First-principles data

| compound | space group | case | method | result | experiment |
|---|---|---|---|---|---|
| MoTe2 | - | sheet, +1% biaxial strain in its plane | LDA | lowest optical phonon frequency at Γ (imaginary shown as negative) 119.4 cm⁻¹ | - |
| cubic CaF2 | - | - | rev-vdW-DF2 | lowest optical phonon frequency at Γ (imaginary shown as negative) 236.2 cm⁻¹ | - |
| Sr2Y2CP2 | P-6m2, hexagonal | - | PET-MAD-S 1.6 (machine-learned potential) | lowest optical phonon frequency at Γ (imaginary shown as negative) 59.52 cm⁻¹ | - |
| 2H delafossite CuAlO2 | - | at 5 GPa | PBEsol | lowest optical phonon frequency at Γ (imaginary shown as negative) 70.01 cm⁻¹; mean electronic dielectric constant ε∞ 5.723 | CuAlO2 (R-3m) at ambient pressure: electronic permittivity = 5.1 (single crystal, in the basal plane, fit to refractive-index dispersion from interference fringes) |